Computed values

Experiment gives Ge (Fd-3m) a volume of 22.64 Å³/atom (298 K, diffraction). DFT-r2SCAN gives simple cubic Ge an atomic volume of 19.2 Å3/atom. In the lab, HgAl2S4 (I-4) shows a volume of 22.07 Å³/atom (diffraction). DFT (LDA) predicts that HgAl2S4 in Fd-3m has an atomic volume of 19.0 Å3/atom. DFT-PBEsol predicts that GeSb2Se2Te2 in Imm2 (external pressure of 2 GPa) has an atomic volume of 27.3 Å3/atom. DFT-r2SCAN gives TaVN2 in Pmm2 an atomic volume of 9.8 Å3/atom.